* HfZrSe4 [C2/m], sheet, 2 layers: HSE06 hybrid DFT calculated bandgap 0.96 eV
* hexagonal ZrWN2 (11-20) surface [P-6m2, no. 187], t_film = 5.5 Å: DFT (PBEsol) electronic DOS in a window of about ±0.2 eV centered on the Fermi energy 0.214 states/eV per atom
* orthorhombic ordered Mg0.75Zn0.25S0.5Te0.5 [Cmm2, no. 35], point defect Br_S, 1 out of 8: PBE+D3(BJ) calculated maximum gap around the Fermi energy 1.508 eV, calculated energy gap between occupied and unoccupied states 0.000 eV
* rhombohedral Li2NbVF6 [R3, no. 146]: PET-OMat-S (machine-learned potential) maximum phonon frequency at Γ (simulation cell) 468.0 cm^-1
* monoclinic ordered Ge0.5Si0.5O2 (001) surface [P2/c, no. 13], t_film = 7.0 Å: MACE-MPA-0 (machine-learned potential) surface energy 1.40 J m-2
* monoclinic ScBiSb2Te6 [Pm, no. 6], two-dimensional crystal, 1 ML: PBE+D3(BJ) average distance from each atom to its closest neighbor 2.955 Å, thickness t measured between outermost atomic centres 7.392 Å, lattice parameter along the a axis 4.218 Å, unit-cell edge length b 7.370 Å
* GaAl2N3 [Cmc21], Hg substituting for Ga, 1 in 4: PET-OMat-S (machine-learned potential) substitutional energy 5.03 eV
* rhombohedral PbCdTe2 [R-3m, no. 166], neutral point defect Te_Pb, cell size N_atoms = 28: DFT (PBE) electronic DOS in a window of about ±0.4 eV centered on the Fermi energy 0.283 states/eV per atom
* trigonal In3NPSb [P3m1, no. 156], neutral point defect V_P, 24 atoms per supercell, pure elements as reference: DFT (PBEsol) defect formation energy 1.35 eV
* Pd [Fm-3m], (111) surface, 6.8 Å film: MEAM (force field) surface energy 1.43 J m-2; vs experiment: Pd (fcc, Fm-3m): mean surface energy = 2.1 J/m²
* trigonal Li2HfF6 [P-31m, no. 162], neutral point defect Hf_Li, 27 atoms per supercell, pure elements as reference: MS2 (remark: doubtful: it includes the strain energy of another functional's geometry) defect formation energy 5.25 eV
* beta-Cu2HgI4 [I-42m], (101) surface, 5.6 Å film: DFT (PBE) surface energy 0.06 J m-2
* C49-TiSi2, point defect Ta_Ti, 1 out of 10: r2SCAN meta-GGA lattice parameter along the a axis 3.526 Å, unit-cell edge length b 13.56 Å, c 3.574 Å, average distance from the dopant site to its 10 nearest neighbors 2.688 Å, ΔV_atom/V_atom 0.322 %
* monoclinic In2TaSbO8 [Cm, no. 8]: SevenNet-0+D3(BJ) (machine-learned potential) G_VRH 33.14 GPa, E_Hill 88.87 GPa, maximum phonon frequency at Γ (simulation cell) 895.7 cm^-1, Voigt-Reuss-Hill Poisson ratio ν_VRH 0.341, speed of sound (longitudinal, polycrystalline) 4.421 km/s, transverse elastic wave velocity in the polycrystal 2.172 km/s
* Lu2Pt2BiSb [R3m], (11-20) surface, 9.2 Å film: DFT (PBE) (remark: doubtful: it includes the strain energy of another functional's geometry) surface energy 1.14 J m-2
* orthorhombic PtPdSi2 [Pmn21, no. 31]: DFT (PBE) lattice parameter along the a axis 3.579 Å, unit-cell edge length b 5.620 Å, c 6.049 Å, ρ 9.761 g/cm3, average distance from each atom to its closest neighbor 2.443 Å, shortest nearest-neighbor distance 2.433 Å
* triclinic ordered Sn0.25Ge0.25Si0.5O2 [P1, no. 1]: rigid-ion Morse (force field) G_VRH 18.63 GPa, E_Hill 16.35 GPa, maximum phonon frequency at Γ (simulation cell) 1062 cm^-1, Voigt-Reuss-Hill Poisson ratio ν_VRH -0.561, speed of sound (longitudinal, polycrystalline) 2.964 km/s, transverse elastic wave velocity in the polycrystal 2.444 km/s
* trigonal ordered Cd0.5Hg0.5S0.5Te0.5 (11-20) surface [P3m1, no. 156], t_film = 8.7 Å: DFT-LDA average distance from each atom to its closest neighbor 2.526 Å, distance between the top and bottom atomic planes of the slab 7.397 Å, shortest nearest-neighbor distance 2.423 Å
* rhombohedral PbSnSeTe (11-20) surface [R3m, no. 160], t_film = 6.6 Å: DFT (PBEsol) E_vac − E_VBM 4.43 eV
* HfTiN2 [Pmmn], (010) surface, 8.8 Å film: rev-vdW-DF2 surface energy 1.84 J m-2
* orthorhombic Sb2Se3 [Pnma, no. 62], two-dimensional crystal, 2-layer: CHGNet 0.3.0+D3(BJ) (machine-learned potential) cleavage energy Ecl 0.60 J m-2
* tetragonal MnFeCo3Ni3 [P4mm, no. 99], point defect Ir_Co (next to 4 Co, 4 Mn and 4 Ni), doped with 16.7% iridium: DFT (PBEsol) lattice parameter along the a axis 3.520 Å, c 6.999 Å, average distance from the dopant site to its 12 nearest neighbors 2.513 Å, ΔV_atom/V_atom 2.716 %
* epsilon-MoO3, neutral point defect V_Mo, cell size N_atoms = 32: r2SCAN+rVV10 calculated maximum gap around the Fermi energy 1.630 eV, calculated energy gap between occupied and unoccupied states 0.695 eV; vs experiment: undoped MoO3 (Pnma): band gap = 2.9 eV (direct)
* trigonal TaSi2 [P3112, no. 151]: SCAN electronic DOS in a window of about ±0.4 eV centered on the Fermi energy 0.289 states/eV per atom
* orthorhombic MnCoP [Pnma, no. 62]: r2SCAN meta-GGA electronic DOS in a window of about ±0.4 eV centered on the Fermi energy 0.317 states/eV per atom, spin polarization around the Fermi energy -26.97 %, max. atomic spin moment ms 3.083 μB
* 2H β-GaSe: HSE06@PBE calculated smallest valence-to-conduction band gap at the same k-point 1.598 eV; vs experiment: smallest direct gap = 1.97 eV (powder, diffuse reflectance)
* monoclinic ordered BiSbS0.5Se2.5 [Pm, no. 6]: PET-OMAD-S+D3(BJ) (machine-learned potential) mean atomic volume 25.2 Å^3/atom
* monoclinic In3Se2S [Cm, no. 8], two-dimensional crystal, 1 ML: PBE+D3(BJ) average distance from each atom to its closest neighbor 2.594 Å, thickness t measured between outermost atomic centres 5.436 Å, lattice parameter along the a axis 3.966 Å, unit-cell edge length b 20.56 Å
* CuAu-ordered GaAlAs2 [P-4m2]: PET-OMat-S (machine-learned potential) mean atomic volume 23.7 Å^3/atom
* CdO, (001)-oriented slab, t ≈ 12 Å, outermost Cd atoms replaced with Sr: HSE06 hybrid DFT E_vac − E_CBM 1.95 eV
* monoclinic HfSnZr2S8 [P2/m, no. 10]: PET-MAD-S 1.6+D3(BJ) (machine-learned potential) mean atomic volume 22.9 Å^3/atom
* trigonal Mg2CdZn3O6 (10-10) surface [P31m, no. 157], t_film = 5.0 Å: PET-OMat-S (machine-learned potential) surface energy 1.10 J m-2